DFT results

SnGe2Sb2Te6 (Cm), Ga substituting for Ge (site 1 of 2), 1 in 6 / LDA (remark: doubtful: it includes the strain energy of another functional's geometry) / substitutional energy -0.27 eV
InGa₂N₃ (100) (Cmc2₁), 5.0 Å film / HSE06@PBE / electron affinity χ 4.63 eV
fluorite CdF2 (Fm-3m), (111) surface, 9.5 Å film / PBE0@PBE / electron affinity χ 4.50 eV [lab value: CdF2 (fluorite, Fm-3m): electron affinity = 4 eV (single crystal, photoemission yield)]
HfSnSi₂O₈ (I4̄m2), Bi incorporated on the Si sublattice (site 2 of 2), 1 in 6 / PET-OMat-S (machine-learned potential) / substitutional energy 8.82 eV
BN (boron nitride) (P6̄m2), 2D form, 2 layers / rev-vdW-DF2 (remark: doubtful) / me* 0.51 m_0
MnP-type platinum silicide, Pd incorporated on the Pt sublattice, under -2% of biaxial strain in the (001) plane, 6.25% Pd / PBEsol / near-Fermi-level density of states (DOS, window half-width ≈ 0.4 eV) 0.247 states/eV per atom
Pt₃SSe₅ (P3m1), neutral Pt monovacancy (site 2 of 3), 36-atom cell, from the pure elements / MACE-MPA-0 (machine-learned potential) (remark: doubtful: it includes the strain energy of another functional's geometry) / defect formation energy 1.76 eV
CsRb₃Cl₄ (Im3̄m) / MACE-MPA-0 (machine-learned potential) / shear sound speed (polycrystalline) 1.665 km s⁻¹ / elastic-constant Debye temperature TD 171.0 K
NaLiBa₅CaN₂ (Amm2) / PBEsol / average volume per atom 38.2 Å^3/atom
ZnSnO₃ (zinc metastannate) (C2/m), (001)-oriented surface, 11.8 Å film / PBEsol / surface energy σ 0.69 J/m²
CdZn₃S₂Te₂ (Cmm2) / PBE0@PBE / calculated band gap 2.14 eV
Pb₆S₅Se (C2/m) / PBEsol / smallest interatomic separation 2.912 Å
GaAl₂N₃ (P6₃mc) / AM05 / calculated widest band gap in the vicinity of the Fermi level 3.105 eV / calculated ε(lowest unoccupied) − ε(highest occupied) 3.105 eV [lab value: GaAl2N3 (alloy, P63mc): band gap = 4.87 eV (film, optical transmittance and reflectance)]
Ca2NF (R-3m), neutral Ca vacancy, 28-atom cell, from the pure elements / PBE+D3(BJ) (remark: doubtful: it includes the strain energy of another functional's geometry) / defect formation energy 4.93 eV
RuCoAl2 (P21), (100) surface, 9.3 Å film / PET-OMat-S (machine-learned potential) / surface energy σ 2.47 J/m²
Cu₃AgBr₄ (P4̄3m) / r²SCAN+D4 / enthalpy of formation -0.45 eV per atom
TiTaNbC₃ (I4mm) / r2SCAN / near-Fermi-level density of states (DOS, window half-width ≈ 0.4 eV) 0.312 states/eV per atom
SrI₂ (strontium iodide) (Pnma), (100)-oriented surface, 12.6 Å film / PBE+D4 / calculated band gap 3.96 eV
WMoSi₄, (100) slab, about 8 Å thick ({001} on the underlying tetragonal axes), with Al for the outermost Si / LDA / work function Φ 3.25 eV
HfPtSi (Pnma), (010) surface, 7.8 Å film / PBE / work function Φ 4.52 eV
CaHfNP (R3m) / PBE / enthalpy of formation -1.26 eV per atom
Mg2PbO4 (Fd-3m) / PBE / enthalpy of formation -1.95 eV per atom
tetragonal germanium disulfide (110) (I4̄2d), 9.8 Å film / rSCAN / VBM depth below vacuum 6.96 eV
CaCuAlSb₂ (112̄0) (P3m1), 4.4 Å film / PBE (remark: doubtful: it includes the strain energy of another functional's geometry) / surface energy σ 0.42 J/m²